DFT results

fcc titanium, neutral lattice vacancy, 27-atom cell by revPBE => near-Fermi-level density of states (DOS, window half-width ≈ 0.4 eV) 1.634 states/eV per atom
TiS2 (titanium disulfide) [P-3m1, trigonal] by optB88-vdW => atomic volume 19.5 Å^3/atom [experimental value: volume 19.14 Å³/atom (diffraction)]
Cd3Zn3S4Se2 [P3m1], neutral Se vacancy (next to 1 Cd and 3 Zn), 36-atom cell by DFT-PBEsol => average displacement of first-nearest-neighbor atoms away from the defect site -0.138 Å, max. displacement of host atoms 0.823 Å
ferroelectric lithium niobate, neutral Nb-on-Li antisite defect, 40-atom cell by DFT (r2SCAN) => average displacement of first-nearest-neighbor atoms away from the defect site -0.001 Å, max. displacement of host atoms 0.131 Å
InAl2N3 [Cm] by LAK (remark: doubtful: it includes the strain energy of another functional's geometry) => formation energy per atom -1.07 eV/atom
D022 Mn3Ga [I4/mmm], neutral Ga vacancy, 32-atom cell, Ga-rich by DFT-PBEsol => E_form 3.13 eV
AlGaMnCr3(110) surface [P4mm, tetragonal], 4.1 Å film by DFT-PBEsol => work function 4.92 eV
ordered W0.5Mo0.5 [Cmme, orthorhombic], neutral missing Mo atom, under -1.6% of biaxial strain in the (001) plane ({110} on the underlying cubic axes), 36-atom cell by DFT-PBEsol => average displacement of first-nearest-neighbor atoms away from the defect site -0.015 Å, max. displacement of host atoms 0.027 Å
Ag3CuO2 [R-3m, rhombohedral] by DFT-PBE => bulk modulus K 74 GPa
SnSe2 (tin diselenide) [I-42d, tetragonal], (110) facet, 10.2 Å film by PW91 => calculated band gap 1.11 eV [experimental value: bulk SnSe2 (P-3m1): band gap 1.0 eV]
TiWTe8 [P422], (100) surface, 12.9 Å film by DFT-PBEsol => work function 4.77 eV
GaIn2As3(100) surface [I-4m2, tetragonal], 4.2 Å film by DFT-PBEsol => average nearest-neighbor distance ⟨d_NN⟩ 2.510 Å, height difference between the highest and lowest nuclei in the film 2.979 Å, shortest interatomic distance 2.414 Å